Calculated properties

When half-Heusler BiCoZr (ε = +1.5% along [110], all other strain components zero) is calculated with PET-OMAD-S (machine-learned potential), the lowest zone-centre optic mode frequency (negative when imaginary) is 170.8 cm-1.

When Sr2CrTiO6 (space group Fm-3m) is calculated with SevenNet-0 (machine-learned potential), the lowest zone-centre optic mode frequency (negative when imaginary) is -56.65 cm-1.

When AgMn3Zn2 (space group Cmmm) is calculated with MACE-MPA-0 (machine-learned potential), the lowest zone-centre optic mode frequency (negative when imaginary) is 99.74 cm-1.

We ran PET-MAD-S 1.6 (machine-learned potential) on B20 CoGe (under 6 GPa pressure) and found that its lowest zone-centre optic mode frequency (negative when imaginary) is 148.6 cm-1.

When beta-tin Si (space group I4_1/amd) (+2% isotropic strain within the (001) plane) is calculated with DFT-PBE, the lowest zone-centre optic mode frequency (negative when imaginary) is 117.2 cm-1.

When BiPSTe2 (space group R3m) is calculated with DFT (LDA), the lowest zone-centre optic mode frequency (negative when imaginary) is 38.83 cm-1.

We ran PET-OMat-S (machine-learned potential) on K5LiSe3 (space group P-62m) and found that its lowest zone-centre optic mode frequency (negative when imaginary) is 32.04 cm-1.

We ran SevenNet-l3i5+D3(BJ) (machine-learned potential) on LiGaO2 (space group P4/mmm) and found that its lowest zone-centre optic mode frequency (negative when imaginary) is 102.5 cm-1.

When ZrO2 (space group P42/nmc) (+2.4% biaxial strain in the (001) plane) is calculated with DFT-PBEsol, the lowest zone-centre optic mode frequency (negative when imaginary) is 39.73 cm-1.

When AsCa2Cl (space group P3m1) is calculated with PET-MAD-S 1.6 (machine-learned potential), the lowest zone-centre optic mode frequency (negative when imaginary) is 90.40 cm-1.

We ran PET-OMat-S (machine-learned potential) on Ge2IrPd (space group P2_1) and found that its lowest zone-centre optic mode frequency (negative when imaginary) is 65.20 cm-1.

When AgLiO6Os2 (space group R32) is calculated with PET-OMat-S (machine-learned potential), the lowest zone-centre optic mode frequency (negative when imaginary) is 73.19 cm-1.

We ran DFT-PBEsol on Ge4TeSe3 (space group R3m) and found that its lowest zone-centre optic mode frequency (negative when imaginary) is 53.62 cm-1.

We ran DFT-PBE on Ir2TiZn (space group Fm-3m) (ε_biax = -2.4% in the (111) plane, all other strains zero) and found that its lowest zone-centre optic mode frequency (negative when imaginary) is 172.5 cm-1.

When half-Heusler ScPdSb (space group F-43m) is calculated with SevenNet-l3i5+D3(BJ) (machine-learned potential), the lowest zone-centre optic mode frequency (negative when imaginary) is 172.2 cm-1.

When anatase TiO2 (space group I41/amd) (+2% biaxial strain in the (001) plane, other dimensions held) is calculated with r²SCAN+D3(BJ), the lowest zone-centre optic mode frequency (negative when imaginary) is 77.57 cm-1, the mean electronic dielectric constant ε_∞ is 6.067, the directionally averaged long-wavelength refractive index is 2.463 and the double refraction (n_e − n_o) is -0.061. In the lab, unstrained TiO2 (anatase, I41/amd) shows an electronic permittivity of 6.25 (single crystal, from square of refractive index), a refractive index of 2.55 (visible) and a size of the birefringence of 0.073 (at 589 nm, uniaxial negative).

When HgMgSeTe (space group R3m) is calculated with MACE-MPA-0 (machine-learned potential), the lowest zone-centre optic mode frequency (negative when imaginary) is 38.48 cm-1.

We ran DFT-PBEsol on Au4NF (space group P-43m) and found that its lowest zone-centre optic mode frequency (negative when imaginary) is 12.47 cm-1.

We ran DFT-PBE on tausonite (O3SrTi) (+0.5% [001] uniaxial strain) and found that its lowest zone-centre optic mode frequency (negative when imaginary) is -157.0 cm-1 and its mean electronic dielectric constant ε_∞ is 6.342. In the lab, unstrained O3SrTi (cubic perovskite, Pm-3m) shows an electronic permittivity of 5.1 (single crystal, ellipsometry).

We ran PET-MAD-S 1.6 (machine-learned potential) on ordered Mg0.5Zn0.5Se (space group P3m1) and found that its lowest zone-centre optic mode frequency (negative when imaginary) is 56.94 cm-1.

When Cd2HgMgTe4 (space group Amm2) is calculated with PET-MAD-S 1.6 (machine-learned potential), the lowest zone-centre optic mode frequency (negative when imaginary) is 13.34 cm-1.

We ran DFT-PBE on zinc-blende AlAs (space group F-43m) (-1% biaxial strain in the (001) plane) and found that its lowest zone-centre optic mode frequency (negative when imaginary) is 349.5 cm-1 and its mean electronic dielectric constant ε_∞ is 9.471. Experimentally, unstrained AlAs (sphalerite, F-43m) has an electronic permittivity of 8.16 (extrapolated to high frequency).

When AlAs2TiTl (space group P-4m2) is calculated with PET-OMat-S (machine-learned potential), the lowest zone-centre optic mode frequency (negative when imaginary) is 38.02 cm-1.

When CdCu4Mg3O8 (space group Pm) is calculated with MACE-MPA-0 (machine-learned potential), the lowest zone-centre optic mode frequency (negative when imaginary) is 44.09 cm-1.